With HSE06@PBE, we obtain for Ga3 In1 N4 [#115] ((001) in-plane biaxial strain of +2.4%, no out-of-plane cell relaxation) a computed band gap Eg of 1.76 eV. In the lab, Ga3 In1 N4 (alloy, P63mc) shows a band gap of 2.55 eV (film, 105 nm, 295 K, optical transmission).
With PBE, we obtain for B1 Mn6 Ti6 [#227] a maximum local spin moment of 1.300 μ_B.
Calculations on monoclinic dirubidium molybdate (under uniaxial strain of +2.25% in the [100] direction, other dimensions fixed) with PBEsol yield a harmonic average of the effective mass of holes over crystal directions of 3.827 m0, a strain energy of 1.016 meV atom⁻¹ and a σ (uniaxial, tension positive) of 0.990 GPa.
With r2SCAN, we obtain for Ag3 Co3 Fe2 [#99] a density of states within about 0.2 eV of the Fermi energy of 0.616 states/eV per atom, a spin polarisation in the vicinity of the Fermi level of -63.68 % and a maximum local spin moment of 3.155 μ_B.
With PBEsol, we obtain for Co1 Fe1 Ni2 [#25] a total magnetic moment per atom of 1.39 μ_B/atom.
Calculations on barium titanium trisulfide (BaTiS3) [#156] with PBEsol yield an atomic volume of 22.9 Å³ per atom. Experimentally, BaTiS3 (P63/mmc) has a volume of 22.92 Å³/atom (diffraction).
Calculations on Ge3 Si13 [#6] ((001) plane strained biaxially by +0.75%) with PBE0@PBE yield a computed band gap Eg of 1.75 eV.
Calculations on titanium(IV) selenide (TiSe2) [#164] (keeping the SnSe2 lattice) with optB88-vdW yield a mean Fermi speed of 1.757 10⁵ m/s.
Calculations on tetragonal strontium acetylide (under uniaxial strain of -1.5% in the [110] direction) with PBE yield an atomic volume of 19.0 Å³ per atom. Measurements on unstrained SrC2 (I4/mmm) find a volume of 19.09 Å³/atom (diffraction).
Calculations on Ti3MoN2 [Imm2] (-1.5% uniaxial strain along [010]) with MS2 yield a density of states within about 0.2 eV of the Fermi energy of 0.647 states/eV per atom.
Calculations on Pt2 Se6 Ti1 [#164] with GFN1-xTB (tight binding) yield an atomic volume of 18.7 Å³ per atom.
Calculations on Co1 Cu1 N4 Sr4 [#12] ((001) plane strained biaxially by -0.5%) with r2SCAN yield a longest center-to-vertex distance in the Co coordination polyhedron of 1.668 Å and a strain perpendicular to the (001) plane of 0.412 %.
Calculations on Ag2 Cd1 Se4 Si1 [#82] with PET-MAD-S 1.6 (machine-learned potential) (remark: without LO-TO splitting) yield a maximum zone-center phonon frequency (no LO-TO splitting) of 380 cm-1.
With r2SCAN, we obtain for double perovskite Ba2YBiO6 [#225] (2.5 GPa) a computed minimum direct energy gap of 3.020 eV.
With PBE, we obtain for thallous chloride (TlCl) [#216] a static relative permittivity of 6.9. In experiments on TlCl (CsCl type, Pm-3m), the static permittivity is 31.9 (infrared reflectivity oscillator fit).
Calculations on Ge1 Si3 [#156] with LDA (remark: without LO-TO splitting) yield a maximum zone-center phonon frequency (no LO-TO splitting) of 503 cm-1. Experimentally, Si0.75Ge0.25 (diamond-type random alloy, Fd-3m) has a highest zone-centre phonon of 502 cm⁻¹ (film, 300 K, Raman scattering).